Computed values

Calculations on SrHgO2 (strontium mercury oxide) (No. 166) ((0001)-plane biaxial strain: -1.5%) with MACE-MPA-0 (machine-learned potential) yield a volume of 20.8 Å³/atom. Measurements on unstrained SrHgO2 (P3221) find a volume of 20.14 Å³/atom (diffraction).
With Tersoff (force field), we obtain for GeSi3 (No. 42) (+2% [100] uniaxial strain) a volume of 22.2 Å³/atom.
With PBEsol, we obtain for HfNbC2 (hafnium niobium carbide) (No. 164) a volume of 12.2 Å³/atom.
Calculations on AlB2-type scandium diboride (No. 191) with r²SCAN yield a volume of 10.1 Å³/atom. When it is measured, the volume is 10.08 Å³/atom (diffraction).
With AM05, we obtain for BGaP2 (No. 115) a volume of 15.5 Å³/atom.
With r²SCAN, we obtain for B1 yttrium monoarsenide a volume of 24.7 Å³/atom. In experiments on it, the volume is 24.21 Å³/atom (diffraction).
With PBE, we obtain for CuAu-type GaInP2 a volume of 23.7 Å³/atom.
With PBE, we obtain for Al2SbAs (P-4m2) a volume of 26.7 Å³/atom.
Calculations on C15 HfW2 (Fd-3m) (+1% uniaxial strain along [111]) with PBE yield a volume of 18.5 Å³/atom. In the lab, unstrained HfW2 (Fd-3m) shows a volume of 18.28 Å³/atom (diffraction).
With PBEsol, we obtain for GePdSi (No. 119) a volume of 16.8 Å³/atom.
Calculations on Al3As2P (No. 156) with TPSS yield a volume of 22.4 Å³/atom.
With SCAN, we obtain for Mg3In intermetallic (No. 194) a volume of 21.9 Å³/atom.